r2SCAN run on rhombohedral Ru2AlLaO6 in R3, lattice parameters set to LaScRu2O6 values finished: mean distance to the closest neighbouring atom = 2.028 Å, mean distance between the aluminum site and the 6 closest atoms = 1.970 Å
PBEsol run on tetragonal SnCoPd in P4/nmm finished: average DOS within approximately ±0.2 eV of the Fermi level = 1.192 states/eV per atom, spin polarization near EF = -71.41 %, largest atomic spin magnetic moment = 0.907 Bohr magnetons
r2SCAN run on CaCuAs in P63/mmc finished: cell volume per atom = 19.9 Å³/atom
LAK run on tetragonal Pt8Mg in I4/mmm (remark: doubtful: it includes the strain energy of another functional's geometry) finished: E_form = -0.28 eV/atom
PBEsol run on Rb2O8IBr in I-4m2, at 10 GPa finished: calculated Eg (direct) = 2.286 eV
PBEsol+DMFT run on monoclinic VHf2Se4Te2 in Cm finished: calculated band gap = 0.00 eV
PBEsol run on orthorhombic Ni3Pt2Pd3Fe8 in Amm2 finished: cell volume per atom = 12.4 Å³/atom
LDA run on triclinic C4H8N10O8 in P-1, biaxially strained by +0.8% in the (010) plane (remark: doubtful) finished: electron effective mass = 4.50 m0
LAK run on cubic In5SrO8 in F-43m finished: calculated band gap = 0.00 eV
PET-OMat-S (machine-learned potential) run on orthorhombic AlNb4 in Fmmm finished: cell volume per atom = 17.8 Å³/atom
optPBE-vdW run on tetragonal FeCuSr2O3Se in P4/nmm finished: magnetic moment per atom = 0.53 μ_B/atom
optB86b-vdW run on tetragonal GaNi2Mg in P4_2/mmc finished: calculated band gap = 0.00 eV
LDA+U run on trigonal Mn2PbF6 in P-31m finished: magnetic moment per atom = 1.11 μ_B/atom
r2SCAN run on cubic Rh3Pu in Pm-3m, biaxially strained by +1% in the (110) plane finished: cell volume per atom = 15.8 Å³/atom; vs measured: unstrained Rh3Pu (Pm-3m): volume = 16.51 Å³/atom (diffraction)
r2SCAN run on tetragonal Mn5V4 in I4/mmm finished: average DOS within approximately ±0.2 eV of the Fermi level = 0.854 states/eV per atom
LAK run on tetragonal ZrTa4 in I4/m finished: calculated band gap = 0.00 eV
LDA run on TaNbVWTe8 in Cm, +1.5% biaxial strain in the (100) plane finished: average DOS within approximately ±0.4 eV of the Fermi level = 0.614 states/eV per atom, spin polarization near EF = -5.65 %, largest atomic spin magnetic moment = 1.141 Bohr magnetons
PBEsol run on monoclinic AlIn5P6 in Pm, biaxially strained by +0.75% in the (010) plane finished: calculated band gap = 0.77 eV
r2SCAN run on trigonal ordered GaP0.5Sb0.5 in P3m1, ordering with P3m1 symmetry, 25% of pairs unlike finished: a-axis length = 4.087 Å, length of lattice vector c = 13.49 Å, crystallographic density Dx = 4.971 g/cm^3, mean distance to the closest neighbouring atom = 2.458 Å
HSE06 run on SrCaMgPAs in Cmc21, +1.2% biaxial strain in the (100) plane finished: a-axis length = 4.282 Å, unit-cell edge length b = 16.82 Å, length of lattice vector c = 7.342 Å, crystallographic density Dx = 3.240 g/cm^3, mean distance to the closest neighbouring atom = 2.768 Å, shortest Mg nearest-neighbour distance = 2.554 Å
r2SCAN run on V3GeO8 in Immm finished: average DOS within approximately ±0.4 eV of the Fermi level = 0.241 states/eV per atom, spin polarization near EF = 99.83 %, largest atomic spin magnetic moment = 1.089 Bohr magnetons
PBEsol run on Ir7Al3 in C2/m, +2% biaxial strain in the (010) plane finished: cell volume per atom = 14.1 Å³/atom
PET-OMat-S (machine-learned potential) run on orthorhombic ScGa5N6 in Pmm2 (remark: without LO-TO splitting) finished: highest Γ-point phonon frequency = 671 cm-1
HSE06 run on vacancy-ordered double perovskite Rb2SeBr6 in Fm-3m finished: calculated Eg (direct) = 2.916 eV, hole effective mass (harmonic mean over directions) = 1.859 m0
PET-MAD-S 1.6+D3(BJ) (machine-learned potential) run on β-InSe, under uniaxial strain of -2% in the [0001] direction (remark: without LO-TO splitting) finished: highest Γ-point phonon frequency = 233 cm-1; vs measured: unstrained InSe (P63/mmc): highest zone-centre phonon = 227 cm⁻¹ (micro-Raman at room temperature)
r2SCAN run on C54 TiGe2 in Fddd, +0.5% biaxial strain in the (010) plane finished: a-axis length = 5.071 Å, unit-cell edge length b = 8.613 Å, length of lattice vector c = 8.776 Å, crystallographic density Dx = 6.694 g/cm^3, mean distance to the closest neighbouring atom = 2.628 Å, shortest Ge nearest-neighbour distance = 2.628 Å; vs measured: TiGe2 (Fddd): a = 8.618, b = 5.037, c = 8.796 Å (powder XRD, on the paper's own axes); unstrained TiGe2 (TiSi2 type, Fddd): density = 6.69 g/cm³ (X-ray)
r2SCAN run on monoclinic Bi2SSe2 in C2/m finished: E_form = -0.39 eV/atom
HSE06 run on cubic Ni2GeSe4 in Fd-3m (remark: doubtful: the run may have ended in a false, metastable or unconverged electronic or spin state) finished: average DOS within approximately ±0.4 eV of the Fermi level = 0.539 states/eV per atom
PBEsol run on tetragonal Zr3GeO8 in I-42m, applied [001]–[110] shear of +2.4% finished: E_strained − E_unstrained = 0.642 meV atom⁻¹, shear stress τ = 0.786 GPa
HSE06 run on 87R-SiC, biaxially strained by +1.6% in the (0001) plane finished: calculated band gap = 2.80 eV; vs measured: unstrained SiC (hexagonal, P63mc): band gap = 3.0 eV (293 K)
LDA run on Sr2Mg2SiSn in P21/m (remark: doubtful: it includes the strain energy of another functional's geometry) finished: E_form = -0.52 eV/atom
PBEsol run on C4H7I2NSe2 in Cc finished: cell volume per atom = 15.6 Å³/atom